DFT results

Q: What does MACE-MPA-0 (machine-learned potential) give for orthorhombic Ag2Mg5Ca in #71?
A: The formation enthalpy is -0.2 eV atom⁻¹.

Task: estimate the HSE result for SrCaS2 in I41/amd.
Answer: computed bandgap energy 3.5 eV

Q: What does GGA-PBEsol give for a neutral Ir-on-Ge antisite (site 3 of 3) in La2Ir3RhGe4 in P-4m2 (30-atom cell)?
A: The density of states within about 0.4 eV of the Fermi energy is 0.551 states/eV per atom.

Task: estimate the vdW-DF2 result for a neutral copper vacancy in tetragonal CuSr2LiO4 in #123 (calculated in a cell of 32 atoms) (remark: doubtful: the moment doesn't fit the electron count, so bands are partly filled on this k-mesh).
Answer: computed energy gap between occupied and unoccupied states 0.000 eV

Q: What does r2SCAN+D3(BJ)-ATM give for trigonal V2BaF6 in #162 (remark: not the ground state)?
A: The maximum site-projected spin moment is 2.437 Bohr magnetons.

Q: What does r²SCAN give for Sr2InSn in P21/m?
A: The density of states within about 0.2 eV of the Fermi energy is 0.525 states/eV per atom.

Task: estimate the EV93 result for Mn5Ni in P-62m.
Answer: density of states within about 0.4 eV of the Fermi energy 1.277 states/eV per atom

Task: estimate the TASK result for phosphorus-site tellurium (site 1 of 2) in rhombohedral B7N5P2 in #160 (16.7% Te doping).
Answer: density of states within about 0.4 eV of the Fermi energy 0.074 states/eV per atom

Q: What does vdW-DF2 give for a neutral selenium vacancy (site 7 of 8) in trigonal PtSn4S2Se8 in #156 (45-atom simulation cell, with respect to the elemental phases) (remark: doubtful: it includes the strain energy of another functional's geometry)?
A: The formation energy is 0.4 eV.

Q: What does r2SCAN+rVV10 give for silicon-site antimony in monoclinic Al2CaSiO6 in #9 (1 out of 4)?
A: The M_tot per cell is 1 Bohr magnetons and the maximum site-projected spin moment is 0.227 Bohr magnetons.

Task: estimate the HSE result for indium-site tantalum in wurtzite InAs (12.5% Ta doping) (remark: doubtful: the moment doesn't fit the electron count, so bands are partly filled on this k-mesh).
Answer: computed largest spacing between adjacent energy levels near the Fermi level 0.288 eV, computed energy gap between occupied and unoccupied states 0.000 eV, M_tot per cell 1.746 Bohr magnetons and maximum site-projected spin moment 1.078 Bohr magnetons
Experimentally, InAs (wurtzite, P63mc) has a band gap of 0.44 eV (nanostructure, 300 K, polarized photocurrent spectroscopy).

Task: estimate the GGA-PBEsol result for a (001) film of Al8Rh2Fe (approximately 11 Å thick, indexed in the ordered unit cell, with In on the outermost Al sites) (remark: doubtful).
Answer: magnetic moment per atom 0.0 μB per atom

Task: estimate the GGA-PBEsol result for neutral aluminum on the yttrium site in monoclinic Al2ScYN4 in #10 (32-atom simulation cell, with respect to the elemental phases).
Answer: formation energy 0.8 eV

Q: What does vdW-DF-C09 give for the (101) face of tetragonal AuIrTi4 in #123 (d_slab = 11.6 Å) (remark: doubtful: it includes the strain energy of another functional's geometry)?
A: The γ_surf is 2.7 J m-2.

Q: What does r2SCAN+SOC give for the (11-20) face of rhombohedral VTa2C2 in #166 (d_slab = 7.7 Å)?
A: The density of states within about 0.2 eV of the Fermi energy is 0.616 states/eV per atom.

Q: What does AM05 give for the (001) face of monoclinic In2PtCa8 in #12 (d_slab = 13.5 Å)?
A: The work function Φ is 1.9 eV.

Task: estimate the PBEsol+DMFT result for VTaO4 in P21/c.
Answer: largest local d moment surviving at long times in the paramagnet 1.945 Bohr magnetons and largest instantaneous d-electron local moment 2.153 Bohr magnetons

Q: What does HSE give for a (110) film of MgIr8 (about 12 Å thick ({100} on the underlying cubic axes))?
A: The density of states within about 0.2 eV of the Fermi energy is 0.758 states/eV per atom.

Q: What does HSE give for neutral sulfur on the selenium site in tetragonal TaBa2S2Se2 in #139 (35-atom simulation cell, with respect to the elemental phases) (remark: doubtful: it includes the strain energy of another functional's geometry)?
A: The formation energy is -0.1 eV.

Task: estimate the GGA-PBEsol result for a (101) film of Pd4Si (~9 Å thick).
Answer: unit-cell edge length a 5.522 Å, unit cell dimension b 7.333 Å, average nearest-neighbor distance ⟨d_NN⟩ 2.360 Å and geometric thickness (center to center of the outermost atoms) 7.820 Å

Q: What does r²SCAN give for hafnium-site niobium in tetragonal Ni9Hf2As in #123 (1 out of 8)?
A: The ΔE_sub is 1.0 eV.

Q: What does DFT-LDA give for the (100) face of tetragonal TaGeSb in #129 (d_slab = 5.6 Å)?
A: The work function Φ is 4.8 eV.

Q: What does HSE12s give for a neutral Y-on-Ge antisite (site 2 of 3) in Y2Cu3GaGe4 in P-4m2 (30-atom cell)?
A: The density of states within about 0.4 eV of the Fermi energy is 0.284 states/eV per atom.

Q: What does HSE give for the (010) face of monoclinic Zn2HgTe3 in #9 (d_slab = 6.6 Å)?
A: The γ_surf is 0.2 J m-2.

Task: estimate the PET-OMat-S (machine-learned potential) result for the (010) face of monoclinic TiMn2Se4 in #8 (d_slab = 7.0 Å).
Answer: γ_surf 0.3 J m-2

Task: estimate the r2SCAN+D3(BJ) result for trigonal Hf2Se3Te in #156.
Answer: unit-cell edge length a 3.800 Å and cell length c 25.49 Å

Task: estimate the GGA-PBEsol result for monoclinic PuRb2O2Br4 in #12.
Answer: density 4.655 g/cm³, average nearest-neighbor distance ⟨d_NN⟩ 2.518 Å, unit-cell edge length a 11.97 Å, unit cell dimension b 7.664 Å, cell length c 6.046 Å and cell angle beta (conventional cell) 99.52 °

Q: What does GGA-PBEsol give for monoclinic Ni3Ru4 in #12 (remark: without LO-TO splitting)?
A: The maximum zone-center phonon frequency (no LO-TO splitting) is 261 cm⁻¹.

Q: What does GGA-PBEsol give for a neutral lithium vacancy in orthorhombic LiBH4 in #40 (48-atom simulation cell, with respect to the elemental phases)?
A: The formation energy is 4.6 eV.

Task: estimate the HSE result for the (001) face of monoclinic Sn3Se4 in #12 (d_slab = 12.4 Å).
Answer: VBM depth below vacuum 5.2 eV

Task: estimate the HSE12s result for the (100) face of tetragonal NiRuScSi2 in #119 (d_slab = 7.7 Å).
Answer: computed bandgap energy 0.0 eV

Task: estimate the SOGGA result for neutral oxygen at an interstitial site in monoclinic Cu3Pd7 in #12 (30-site supercell, μ_Pd at the Pd-rich limit) (remark: doubtful: it includes the strain energy of another functional's geometry).
Answer: formation energy 0.6 eV